Computed values

compound; space group; case; experiment; theory; remark; electron effective mass [m_0]
trigonal Hf3S4Se2; P3m1; -; -; LDA (VWN); -; 0.50
tetragonal Mg4NSbCl2; I-4m2; -; -; r2SCAN+D3(BJ); -; 0.23
orthorhombic niobium(V) oxide (Nb2O5); Pmmn; biaxial ε_∥ = +2.25%, (010) plane; unstrained Nb2O5 (phase not stated): electron mass 3 m_e (density-of-states); r2SCAN+rVV10; -; 0.83
Pb4SOSeTe; Pm; -; -; rVV10; doubtful; 0.40
hexagonal SrCaO2; P-6m2; -; -; PBE+D3; -; 0.73
monoclinic Tl3AsSe2S; Cm; -1.6% axial strain in the [001] direction; -; DFT-LDA; doubtful: the gap is so narrow that the bands may be inverted; 0.35
triclinic CuMnO2; P-1; at p = 4.5 GPa; -; DFT (PBE); -; 0.87
CdI2-type magnesium iodide; P-3m1; biaxial ε_∥ = -2%, (0001) plane; -; DFT-LDA; -; 0.41
Hf2ZrTiO8; Pm; +4.5% biaxial strain in the (010) plane; -; DFT (PBE); doubtful; 4.62
trigonal SnGeO4; P321; at p = 0.5 GPa; -; DFT (r2SCAN); -; 0.44
mercury(II) bromide (HgBr2); -; isolated sheet; -; PBE+D3(BJ); -; 1.11
orthorhombic Ca2In2O5; Ima2; biaxial ε_∥ = -0.5%, (001) plane; -; DFT (r2SCAN); -; 0.35
orthorhombic InSc3N4; Pmm2; biaxial ε_∥ = +1%, (001) plane; -; DFT (r2SCAN); -; 0.77
monoclinic Al4PAs2Sb; Pm; +0.8% axial strain in the [001] direction; -; DFT-LDA; doubtful; 0.25
MgCd4O5; I-4; -; -; DFT (PBE); -; 0.09
WZ indium(III) phosphide; -; +4.5% axial strain in the [0001] direction; InP (P63mc): electron mass 0.078 m_e (nanostructure, along c, magneto-photoluminescence up to 29 T); DFT (r2SCAN); -; 0.06
triclinic ZrTi3O8; P1; -; -; DFT (PBE); doubtful; 3.34
tetragonal Sr2ZrTiO6; I4/m; -1.5% axial strain in the [110] direction; -; DFT (PBEsol); doubtful; 0.79
orthorhombic BaSrZr2O6; Pmm2; -0.5% axial strain in the [010] direction; -; DFT (r2SCAN); -; 0.63
Cs2TiCl6; Fm-3m; -; -; WC; -; 2.43
orthorhombic Sr2ZrGeO6; Amm2; -; -; DFT (PBEsol); -; 0.35
rhombohedral Mg2TiSiO6; R3; biaxial ε_∥ = -1.6%, (10-10) plane; -; DFT (r2SCAN); -; 2.51
orthorhombic bismuth antimonate (BiSbO4); Cmmm; biaxial ε_∥ = -0.8%, (001) plane; -; DFT-LDA; -; 0.37
monoclinic In2GaYN4; Pm; at p = 6 GPa; -; DFT (r2SCAN); -; 0.15
trigonal YScInN3; P3m1; [11-20], [0001] shear strain component = +1.2%; -; AM05; doubtful; 0.47
orthorhombic lead metastannate (PbSnO3); Imma; -; -; DFT (PBEsol); -; 0.87
InGaP2; Cm; -; InGaP2 (alloy, F-43m): electron mass 0.092 m_e (film, optically detected cyclotron resonance); DFT (PBE); -; 0.07
zinc metagermanate ilmenite; -; -; -; DFT (PBEsol); -; 0.23
tetragonal indium niobate (InNbO4); P-4m2; -; -; DFT (PBE); -; 0.69
orthorhombic Mg3HgSTe3; Pmm2; [100] axis strained by +1%, remaining dimensions unchanged; -; DFT (PBEsol); -; 0.15
orthorhombic WMo3Se8; Pmm2; -; -; GFN1-xTB (tight binding); doubtful: it relaxed to a cell whose proportions differ from the given one's by over 8%; 1.10
anatase hafnia; -; -; -; SCAN; -; 0.60